{"formula": "CdZn4Se5", "sg": "I-4m2", "xc": "PET-MAD-S 1.6 (machine-learned potential)", "remark": "without LO-TO splitting", "top optical phonon [cm⁻¹]": 234}
{"formula": "K₂MgZnSTe₂", "sg": "#8", "xc": "PET-OMat-S (machine-learned potential)", "lowest optical phonon at the zone centre (negative if imaginary) [cm⁻¹]": 55.44}
{"formula": "In₆P₃As₂Sb", "sg": "#25", "xc": "HSEsol", "calculated band gap [eV]": 0.63}
{"formula": "Pd₈B₃C", "sg": "#89", "xc": "DFT-HSE06", "energy of formation [eV per atom]": 0.09}
{"formula": "InAl₂P₂Bi", "sg": "#8", "xc": "PET-OMAD-S (machine-learned potential)", "energy of formation [eV per atom]": -0.21}
{"formula": "Hg6Se4TeS", "sg": "Cm", "xc": "Stillinger-Weber (force field)", "volume [Å³ per atom]": 28.5}
{"formula": "Ba₂Zn₂AsSbF₂", "sg": "#99", "xc": "DFT-PBEsol", "remark": "without LO-TO splitting", "top optical phonon [cm⁻¹]": 253}
{"formula": "Zr₆Cr₃Ir₂Au", "sg": "#65", "xc": "AM05", "density of states within about 0.4 eV of the Fermi level [states/eV per atom]": 0.864, "spin polarisation near the Fermi level [%]": -29.57, "largest spin moment on one atom [μB]": 1.495}
{"formula": "PbZnTe₂", "sg": "#115", "case": "using the HgZnTe₂ cell parameters", "xc": "MACE-MPA-0 (machine-learned potential)", "remark": "without LO-TO splitting", "top optical phonon [cm⁻¹]": 217}
{"formula": "FePd₅", "sg": "#189", "xc": "RPA@PBEsol", "remark": "doubtful: it includes the strain energy of another functional's geometry", "energy of formation [eV per atom]": -0.15}
{"formula": "Au₂HgSiTe₄", "sg": "#121", "xc": "DFT-PBEsol", "elastic constant C44 [GPa]": 24.30, "Poisson's ratio (Hill average)": 0.369, "longitudinal speed of sound in a polycrystal [km/s]": 3.120, "transverse speed of sound in a polycrystal [km/s]": 1.420, "elastic Debye temperature [K]": 153.0}
{"formula": "HCl phase III", "case": "at p = 1 GPa", "lab value": "HCl (Cmc21) at ambient pressure: volume 19.77 Å³/atom (diffraction)", "xc": "r²SCAN+D4", "volume [Å³ per atom]": 16.8}
{"formula": "3R-WS2", "sg": "R3m", "case": "+3% shear strain between [1-100] and [11-20]", "lab value": "unstrained WS2 (3R, R3m): smallest direct gap 2.06 eV (77 K, A exciton transition energy, exciton binding not added)", "xc": "HSE06+D3(BJ)", "calculated smallest direct gap [eV]": 2.358}
{"formula": "Nb₅In", "sg": "#123", "case": "+3.6% (001) biaxial strain", "xc": "r²SCAN+D3(BJ)-ATM", "volume [Å³ per atom]": 19.1}
{"formula": "Mg2Si", "sg": "Fm-3m", "case": "+3% biaxial strain in the (110) plane", "lab value": "unstrained Mg2Si (Fm-3m): volume 21.34 Å³/atom (diffraction)", "xc": "DFT-r2SCAN", "volume [Å³ per atom]": 22.2}
{"formula": "SrThBr₆", "sg": "#148", "xc": "DFT-PBEsol", "bulk modulus [GPa]": 11}
{"formula": "In₂Al₄P₃As₃", "sg": "#156", "case": "-1% (0001) biaxial strain", "xc": "PBE0", "calculated smallest direct gap [eV]": 2.402}
{"formula": "ZnCd₂Se₃", "sg": "#156", "case": "uniaxially strained by -2% along [0001]", "xc": "DFT-HSE06", "volume [Å³ per atom]": 26.8}
{"formula": "Ba₂ZrTaO₆", "sg": "#225", "case": "using the Ba₂TiTaO₆ cell parameters", "xc": "DFT-r2SCAN", "mean distance to the nearest neighbour [Å]": 2.170, "mean distance from the Zr site to its 6 nearest neighbours [Å]": 2.069}
{"formula": "BaSrBiSbO₆", "sg": "#8", "xc": "DFT-PBEsol", "mean electronic relative permittivity": 5.351, "long-wavelength refractive index (mean over directions)": 2.313}
{"formula": "GaAl2PAs2", "sg": "P3m1", "xc": "DFT-r2SCAN", "lattice constant a [Å]": 3.963, "lattice constant c [Å]": 9.702, "density [g/cm³]": 3.831, "mean distance to the nearest neighbour [Å]": 2.412, "shortest distance from Ga to its first shell of neighbours [Å]": 2.439, "longest distance from Ga to its first shell of neighbours [Å]": 2.451}
{"formula": "LaYAl₂In₂", "sg": "#164", "case": "using the LaYZn₂In₂ cell parameters", "xc": "DFT-PBEsol", "resistivity times mean free path, ρλ (along c) [10⁻¹⁶ Ω m²]": 12.92}
{"formula": "ZrTi5W2Zn4", "sg": "I4/mmm", "xc": "DFT-PBEsol", "volume [Å³ per atom]": 15.8}
{"formula": "Ag3CuNi2Sn2", "sg": "Amm2", "xc": "DFT-r2SCAN", "energy of formation [eV per atom]": 0.13}
{"formula": "MoTiCN", "sg": "#160", "case": "at p = 7.5 GPa", "xc": "OFR2", "volume [Å³ per atom]": 9.7}
{"formula": "OsPt₅", "sg": "#65", "xc": "DFT-PBEsol", "remark": "without LO-TO splitting", "top optical phonon [cm⁻¹]": 193}
{"formula": "Hf2Ru6B", "sg": "Fm-3m", "xc": "DFT-r2SCAN", "density of states within about 0.2 eV of the Fermi level [states/eV per atom]": 1.101}
{"formula": "Ga2AlSb3", "sg": "C2221", "xc": "DFT-PBEsol", "remark": "without LO-TO splitting", "top optical phonon [cm⁻¹]": 313}
{"formula": "FeCu₂Sn₄", "sg": "#139", "xc": "DFT-PBEsol", "remark": "without LO-TO splitting", "top optical phonon [cm⁻¹]": 183}
{"formula": "Zr₂Mo₃Ir", "sg": "#166", "case": "under +4.5% shear between [11-20] and [1-100]", "xc": "r²SCAN-L", "calculated band gap [eV]": 0.00}
{"formula": "LaNi4Sn", "sg": "Cmmm", "xc": "PET-OMat-S (machine-learned potential)", "shear modulus (Hill average) [GPa]": 50.25, "Young's modulus (Hill average) [GPa]": 132.3, "Poisson's ratio (Hill average)": 0.317, "longitudinal speed of sound in a polycrystal [km/s]": 4.698, "transverse speed of sound in a polycrystal [km/s]": 2.434, "elastic Debye temperature [K]": 321.4}
{"formula": "AuCu", "sg": "#221", "lab value": "AuCu (P4/mmm): volume 14.39 Å³/atom (diffraction)", "xc": "DFT-r2SCAN", "volume [Å³ per atom]": 14.5}